First-principles data

ordered Sr$_{0.5}$Ca$_{1.5}$PI (R-3m, rhombohedral)
functional: r2SCAN meta-GGA
rigidity modulus: 22 GPa
Young's modulus: 55 GPa

BaMoS$_4$ (C2/m, monoclinic)
functional: vdW-DF3-opt2
formation energy: -1.07 eV per atom

GaTe (R3m)
functional: evGW0
calculated energy band gap: 1.38 eV
experiment: GaTe (layered, C2/m): band gap = 1.66 eV (300 K)

Na2LuBiTe4 (P2/m)
functional: r²SCAN+rVV10
bulk modulus B$_0$: 34 GPa

Rb$_2$NiTe$_2$ (C2/m, monoclinic)
functional: r²SCAN+rVV10
net spin moment: 0.00 Bohr magnetons per atom

Sr2CoScPO3 (P4/nmm)
functional: r2SCAN meta-GGA
formation energy: -2.60 eV per atom

NaLi5MgTe4 (P21/m), (001) surface
functional: HSE06, as a correction to r²SCAN+rVV10
HSE06 ionization potential: 4.55 eV
depth of the HSE06 conduction band minimum below the vacuum level: 1.38 eV

MgSi4As18 (Pbam)
functional: r²SCAN+rVV10
net spin moment: 0.00 Bohr magnetons per atom

copper dinitrate (Cu(NO$_3$)$_2$) (P2$_1$/c, monoclinic), scheme: MBD-FI, parts: layers
functional: HSE06+MBD-FI (on r²SCAN+U+rVV10's structures)
E$_{exf}$ (HSE06+MBD-FI): 11.8 meV/Å²

SrSmGaO4 (Pna21)
functional: HSE06 hybrid DFT
remark: 4f levels left out
calculated direct gap E$_g$^dir: 5.41 eV

ordered Ba$_{0.5}$Ca$_{0.5}$ZrO$_3$ (Pmn2$_1$, orthorhombic)
functional: r2SCAN meta-GGA
average volume per atom: 13.9 A^3/atom

CrTiO3 (P-1)
functional: r²SCAN+U
maximum local moment m$_{max}$: 2.44 μ_B
magnetization: 0.00 T
FM stabilisation energy against the most favourable competing order: -14 meV per magnetic atom

Mg$_{24}$Zn$_4$V$_3$MoO$_{32}$ (P4/mmm, tetragonal)
functional: r²SCAN+U
formation energy: -2.69 eV per atom

GeMo$_2$O$_8$ (Pnnm, orthorhombic)
functional: HSE06 hybrid DFT
calculated direct gap E$_g$^dir: 5.38 eV
density: 3.69 g/cm3
signed distance to the hull of all other phases (positive above): 31 meV/atom

Bi$_2$SiO$_4$(SO$_4$) (I-4, tetragonal)
functional: DD-RSH-CAM with spin-orbit coupling
calculated DD-RSH-CAM minimum direct gap minus fundamental gap: 0.00 eV

CsRh6Te2 (P4/mmm)
functional: r²SCAN+rVV10
average volume per atom: 20.8 A^3/atom

Ge$_2$NbOF$_7$ (Pc, monoclinic)
functional: derived from HSE06, and from the study of self-trapping (r²SCAN+rVV10, with the carrier's self-interaction removed), with any spin-orbit correction
calculated band gap (including any spin-orbit correction) minus the self-trapped hole level depth: 1.59 eV

ZrZnGa$_2$ (P4$_2$/mmc, tetragonal), (112) surface plane
functional: r2SCAN meta-GGA
specific surface energy: 1.33 J/m²

I-Cu2WS4 (I-42m)
functional: HSE06 hybrid DFT
calculated energy band gap: 2.47 eV
experiment: band gap = 2.1 eV (powder, diffuse reflectance)

KPt$_8$Si$_8$ (P422, tetragonal)
functional: r2SCAN meta-GGA
density: 9.48 g/cm3
signed distance to the hull of all other phases (positive above): 37 meV/atom
cohesive energy per atom: 5.61 eV per atom
DOS at the Fermi level: 0.19 per eV per atom

PbCu$_2$O$_4$ (I4$_1$/a, tetragonal)
functional: r²SCAN+U
average volume per atom: 10.9 A^3/atom

YZrRe$_2$Os$_2$ (Cmc2$_1$, orthorhombic), (010) surface plane
functional: r2SCAN meta-GGA
specific surface energy: 2.54 J/m²

HfNiB$_2$ (Cmcm, orthorhombic), (150) surface plane, no spin
functional: r2SCAN meta-GGA
specific surface energy: 2.77 J/m²

Hf$_2$Sn (P6$_3$/mmc, hexagonal)
functional: r2SCAN meta-GGA
formation energy: -0.32 eV per atom